DFT results

RbSn$_{2}$Br$_{5}$ [I4/mcm]; PBE0; formation energy from the elements -1.11 eV atom⁻¹
ZrSiO4 [I41/amd]; r2SCAN0; length of lattice vector a 6.587 Å; c-axis lattice parameter 5.954 Å [lab value: a = 6.58, c = 5.93 Å (zircon)]
MgGa2S4 [C2/c]; HSEsol; static ε$_{r}$ 9.1
kamiokite (Fe$_{2}$Mo$_{3}$O$_{8}$); GGA-PBE; atomic volume 11.2 Å³/atom [lab value: volume = 11.20 Å³/atom (diffraction)]
NdAlGe [I4$_{1}$md]; r2SCAN+rVV10; atomic volume 22.0 Å³/atom
B1 barium sulfide; vdW-DF2; length of lattice vector a 6.539 Å [lab value: a = 6.37 Å (rocksalt, 298 K)]
HfGeO$_{4}$ (hafnium germanate) [I4$_{1}$/a]; r2SCAN+D4; elastic constant C$_{33}$ 349 GPa; elastic constant C$_{44}$ 86.3 GPa; elastic constant C$_{66}$ 115 GPa
rock-salt ytterbium telluride; r2SCANh; formation energy from the elements -1.92 eV atom⁻¹
vacancy-ordered double perovskite rubidium hexabromotellurate; r2SCANh; formation energy from the elements -1.20 eV atom⁻¹
HoMnO3 [P63cm]; PBE+D3 (remark: in its own antiferromagnetic order; 4f moments left out); magnetization M 0.00 μB/atom
cubic Y2O3 [Ia-3]; HSE; bulk modulus K 149 GPa [lab value: bulk modulus = 149.5 GPa (single crystal, Brillouin scattering)]
TmPt$_{3}$ [Pm$\bar{3}$m]; optB86b-vdW; formation energy from the elements -1.10 eV atom⁻¹ [lab value: formation enthalpy = -364.4 kJ/mol, or -0.9442 eV/atom (powder, direct synthesis calorimetry)]